Calculated properties

GGA-PBE run on MgCdSe2 (R3m), -1% biaxial strain in the (10-10) plane finished: unit-cell parameter c = 20.86 Å, D_calc = 4.366 g/cm3, average nearest-neighbor distance = 2.608 Å, d_min(Se–first shell) = 2.584 Å, maximum first-shell bond length around selenium = 2.668 Å, out-of-plane strain ε⊥ for the (10-10) orientation = 1.003 %
GGA-PBEsol run on Tl4AsF (R-3m), +1% [11-20] uniaxial strain finished: unit-cell parameter c = 18.48 Å, D_calc = 9.886 g/cm3, average nearest-neighbor distance = 2.690 Å, d_min(Tl–first shell) = 2.469 Å, maximum first-shell bond length around thallium = 3.124 Å
GGA-PBEsol run on hcp metallic silver, (10-10) plane strained biaxially by -1.2% finished: unit-cell parameter c = 4.623 Å, D_calc = 10.85 g/cm3, average nearest-neighbor distance = 2.836 Å, d_min(Ag–first shell) = 2.836 Å, maximum first-shell bond length around silver = 2.891 Å, out-of-plane strain ε⊥ for the (10-10) orientation = 1.318 %; vs expt.: unstrained Ag (P63/mmc): a = 2.93, c = 4.79 Å (diffraction); unstrained Ag (cubic, Fm-3m): density 10.49 g/cm³
GGA-PBEsol run on niccolite (nickel monoarsenide), (10-10) plane strained biaxially by -1% finished: unit-cell parameter c = 4.893 Å, D_calc = 8.049 g/cm3, average nearest-neighbor distance = 2.414 Å, d_min(As–first shell) = 2.414 Å, maximum first-shell bond length around arsenic = 2.417 Å, out-of-plane strain ε⊥ for the (10-10) orientation = 1.266 %; vs expt.: unstrained NiAs (NiAs type, P63/mmc): a = 3.619, c = 5.049 Å, density 7.77 g/cm³ (X-ray density)
GGA-PBE run on Hf3O (R-3c) (remark: doubtful) finished: unit-cell parameter c = 15.40 Å
PBE+D3(BJ) run on AlGaN2 (P-6m2) (remark: doubtful) finished: unit-cell parameter c = 6.987 Å
GGA-PBEsol run on KInClBr (P4mm), (100) plane strained biaxially by +2% finished: unit-cell parameter c = 7.846 Å, D_calc = 3.895 g/cm3, average nearest-neighbor distance = 3.263 Å, d_min(In–first shell) = 3.328 Å, maximum first-shell bond length around indium = 4.097 Å, out-of-plane strain ε⊥ for the (100) orientation = -1.085 %
LDA run on La2Pt3Pd3 (P-4m2), (100) plane strained biaxially by +1% finished: unit-cell parameter c = 8.315 Å, D_calc = 13.81 g/cm3, average nearest-neighbor distance = 2.914 Å, d_min(Pt–first shell) = 2.912 Å, maximum first-shell bond length around platinum = 2.954 Å, out-of-plane strain ε⊥ for the (100) orientation = -1.232 %
GGA-PBEsol run on CdAlGaS4 (I-4), (110) plane strained biaxially by -2% finished: unit-cell parameter c = 9.955 Å, D_calc = 3.699 g/cm3, average nearest-neighbor distance = 2.298 Å, out-of-plane strain ε⊥ for the (110) orientation = 1.441 %
GGA-PBEsol run on LaRu3Si2 (P6/mmm), +4.5% biaxial strain in the (0001) plane (remark: doubtful) finished: unit-cell parameter c = 3.319 Å, average nearest-neighbor distance = 2.528 Å, d_min(Ru–first shell) = 2.370 Å, maximum first-shell bond length around ruthenium = 2.370 Å, out-of-plane strain ε⊥ for the (0001) orientation = -7.648 %; vs expt.: unstrained LaRu3Si2 (P6/mmm): a = 5.676, c = 3.558 Å (powder XRD at room temperature)
GGA-PBEsol run on Sc2AlN3 (R3) (remark: doubtful) finished: unit-cell parameter c = 13.43 Å
GGA-PBEsol run on neodymium oxide chloride (P4/nmm), +1% [100] uniaxial strain finished: unit-cell parameter c = 6.668 Å, D_calc = 6.171 g/cm3, average nearest-neighbor distance = 2.545 Å, d_min(Cl–first shell) = 3.049 Å, maximum first-shell bond length around chlorine = 3.996 Å, ⟨ε⊥⟩ = -0.304 %; vs expt.: unstrained NdOCl (P4/nmm): a = 4.024, c = 6.774 Å (295 K, powder X-ray diffraction)